First-principles data

Formula	Space group	Case	Method	Remark	Theoretical direct band gap [eV]	experiment
HfZrO4	P21/m	-	PBE0@PBE	-	7.092	-
tetragonal lanthanum vanadate	-	(110) surface, 5.3 Å slab	r2SCAN	-	3.715	-
cadmium sulfide	P6$_{3}$/mmc, #194	-	PBE	-	0.756	CdS (hexagonal, P63mc): band gap = 2.42 eV
orthorhombic BaCl2	Pnma	(001) surface, 9.4 Å film	PBE0@PBE	-	7.263	-
InGaP$_{2}$	P3m1, #156	(11$\bar{2}$0) surface, 6.0 Å slab	HSE06@PBE	-	2.108	bulk InGaP2 (alloy, F-43m): band gap = 1.9 eV (295 K)
hexagonal lanthanum chloride	-	(10$\bar{1}$0) surface, 13.2 Å slab	PBE	-	3.877	bulk LaCl3 (P63/m): optical gap = 6.53 eV (10 K, luminescence excitation spectrum)
alpha-zinc diphosphide	P4$_{3}$2$_{1}$2, #96	(001) surface, 9.2 Å slab	PBEsol	-	1.652	bulk ZnP2 (P43212): smallest direct gap = 2.46 eV (at an unstated temperature)
SnGeBi$_{4}$Te$_{8}$	Cm, #8	-	HSE06	doubtful: the step to a band edge, which was taken from another method's bands, may not hold here	0.239	-
In$_{2}$SeS	P$\bar{3}$m1, #164	two-dimensional (2D) nanosheet, 2-layer slab	HSE06	-	2.056	-
α-cadmium sulfate	-	(100) surface, 9.9 Å slab	HSE06@PBE	-	4.926	-
BiSbS$_{3}$	Cm, #8	two-dimensional (2D) nanosheet, 1L	HSE06	-	2.167	-
WMoS$_{4}$	Pmma, #51	two-dimensional (2D) nanosheet, 1L	LDA	-	1.828	bulk WMoS4 (alloy, P63/mmc): smallest direct gap = 1.85 eV (photoluminescence)
Ga$_{3}$NPAs	Cm, #8	(010) surface, 3.7 Å slab	vdW-DF-cx	-	2.327	-
MgZnO$_{2}$	Pmn2$_{1}$, #31	(100) surface, 6.5 Å slab	PBEsol	-	2.243	MgZnO2 (alloy, P63mc): band gap = 4.5 eV (film)
zinc chloride	R$\bar{3}$m, #166	two-dimensional (2D) nanosheet, 4-layer slab	r²SCAN+rVV10	-	4.974	-
wurtzite ZnS	P63mc	(10-10) surface, 6.5 Å film	revPBE+D3	-	2.728	bulk ZnS (2H, P63mc): band gap = 3.91 eV (2 K, gap at Gamma)
W$_{3}$S$_{5}$Se	Cm, #8	two-dimensional (2D) nanosheet, 2-layer slab	r²SCAN+D3(BJ)	-	1.619	-
magnesium metasilicate	C2/m, #12	(100) surface, 15.5 Å slab	WC	-	3.200	bulk MgSiO3 (enstatite, Pbca): band gap = 8.8 eV (300 K, normal-incidence specular reflectance)
chalcopyrite CdGeAs2	I-42d	(110) surface, 6.3 Å film	HSE06+D3(BJ)	-	0.973	bulk CdGeAs2 (I-42d): band gap = 0.53 eV
antifluorite lithium telluride	Fm$\bar{3}$m, #225	(110) surface, 11.5 Å slab	vdW-DF-cx	-	3.065	-
dibasic lead sulfate (Pb$_{3}$SO$_{6}$)	P2$_{1}$/m, #11	-	HSE06@PBE	-	3.839	-
In$_{3}$Al$_{2}$GaP$_{3}$As$_{3}$	Cm, #8	-	PBEsol	-	0.941	-
PbMgO$_{2}$	P4/nmm, #129	(100) surface, 6.4 Å slab	PBE	-	2.169	-
LiGaS2	I-42d	(110) surface, 6.0 Å film	HSE06@PBE	-	3.796	LiGaS2 (Pna21): optical gap = 4.02 eV (at 80 K, from a Tauc plot of absorption, on a single crystal)
polar orthorhombic hafnium oxide	Pca2$_{1}$, #29	-	PBE	-	4.719	HfO2 (phase not stated): smallest direct gap = 5.9 eV
gallium selenide	P$\bar{6}$m2, #187	two-dimensional (2D) nanosheet, 4-layer slab	HSE06@PBE	-	1.819	bulk GaSe (2H epsilon layered hexagonal, P-6m2): smallest direct gap = 2.02 eV (300 K, optical absorption)
rutile germanium dioxide	-	(100) surface, 8.9 Å slab	PBE	-	2.221	bulk GeO2 (rutile, P42/mnm): band gap = 4.68 eV (10 K, optical absorption)
potassium nitrate	R3m, #160	-	PBE0@PBE	-	5.958	-
clinopyroxene magnesium metagermanate	-	-	HSE06@PBE	-	4.312	MgGeO3 (Pbca): optical gap = 5.68 eV (polycrystal, 295 K, diffuse reflectance)
In$_{4}$Se$_{3}$S	Cm, #8	two-dimensional (2D) nanosheet, 2-layer slab	HSE06@PBE	-	1.836	-
indium(I) iodide	Cmcm, #63	two-dimensional (2D) nanosheet, 1L	LDA	-	2.169	-
wurtzite zinc selenide	-	-	PBEsol	-	1.283	band gap = 2.8 eV (wurtzite, 300 K, direct)